Simulation summary

At the DFT (PBEsol) level, Y2InSc2N5 (space group C2/m) shows a volume of 12.7 Å³/atom. According to vdW-DF3-opt2, CuPd2Ta (space group I4/mmm) has a volume of 14.5 Å³/atom. According to r2SCAN meta-GGA, Li2SrGeS2Se2 (space group C2) has a volume of 22.7 Å³/atom. According to r2SCAN+rVV10, ordered SrBr0.5Cl0.5I (space group Cm) has a volume of 40.3 Å³/atom. According to DFT (PBEsol), SnSi3 (space group Cm) has a volume of 23.2 Å³/atom. At the PBEsol+D3 level, Al2Si2O7 (space group C2/m) shows a volume of 9.7 Å³/atom. At the PET-OMat-S (machine-learned potential) level, W3Te4 (space group P63/m) shows a volume of 25.0 Å³/atom. According to rMS-RPBEl, MnSb2O6 (space group P-31m) has a volume of 12.7 Å³/atom. In experiments on MnSb2O6 (P-31m), the volume is 12.16 Å³/atom (298 K, diffraction). At the DFT-LDA level, WVS3Se (space group P3m1) shows a volume of 17.3 Å³/atom. According to DFT (PBEsol), In2AuPd2 (space group P3m1) has a volume of 18.9 Å³/atom. At the r2SCAN+D3(BJ) level, ordered BaZn2Al0.5Ga0.5Sn (space group Amm2) shows a volume of 23.4 Å³/atom. According to PET-OMAD-S (machine-learned potential), Mg2ZrN2 (space group P-3m1) has a volume of 13.5 Å³/atom. At the r2SCAN meta-GGA level, Pd3LiCa8 (space group P422) shows a volume of 29.2 Å³/atom. According to DFT (PBEsol), K3Cu3P2 (space group R-3m) has a volume of 22.5 Å³/atom. Measurements on it find a volume of 23.53 Å³/atom (diffraction). At the r2SCAN meta-GGA level, B4PAsSb2 (space group R3m) (uniaxial [11-20] strain of +1%) shows a volume of 15.5 Å³/atom. At the DFT (PBEsol) level, Y3Sc2InN6 (space group C2/m) shows a volume of 13.0 Å³/atom. At the r2SCAN meta-GGA level, ordered LiTlS0.5Te1.5 (space group C2) (biaxially strained by -1% in the (001) plane) shows a volume of 31.1 Å³/atom. According to PET-OMat-S (machine-learned potential), BiLi2Rb (space group R3m) has a volume of 35.0 Å³/atom. At the PET-MAD-S 1.6 (machine-learned potential) level, Al3In4P7 (space group R3m) shows a volume of 23.4 Å³/atom. At the r2SCAN meta-GGA level, AgBC4N4 (space group P-43m) (uniaxial [001] strain of -1%) shows a volume of 18.9 Å³/atom. At the MACE-MPA-0 (machine-learned potential) level, ordered Ga0.75Al0.25As0.5Sb0.5 (space group R3m) shows a volume of 26.8 Å³/atom. According to BLYP+U, GdNaSe2 (space group R-3m) has a volume of 28.1 Å³/atom. According to optB88-vdW, TaNb3Mo4 (space group Pmmm) (+1.6% uniaxial strain along [010]) has a volume of 17.0 Å³/atom. According to HISS+SOC, LaN2 (space group C2/c) has a volume of 14.8 Å³/atom.